First-principles data

MACE-MPA-0 (machine-learned potential) run on InGaAlAs3 in P3m1 finished: elastic constant C44 = 22.15 GPa, Poisson's ratio (Hill average) = 0.310, Vickers hardness (empirical estimate) = 3.892 GPa, longitudinal speed of sound in a polycrystal = 4.447 km/s, transverse speed of sound in a polycrystal = 2.331 km/s, elastic Debye temperature = 263.9 K
LDA run on Ge2Sb2O5 in P-3m1 finished: density of states at the Fermi level = 0.115 states/eV per atom
LDA run on rock-salt cesium iodide finished: computed smallest direct gap = 3.843 eV [experiment: CsI (Pm-3m): band gap 6.2 eV]
PET-OMat-S (machine-learned potential) run on RuPtRh2Al8 in C2/m finished: volume = 17.2 Å³/atom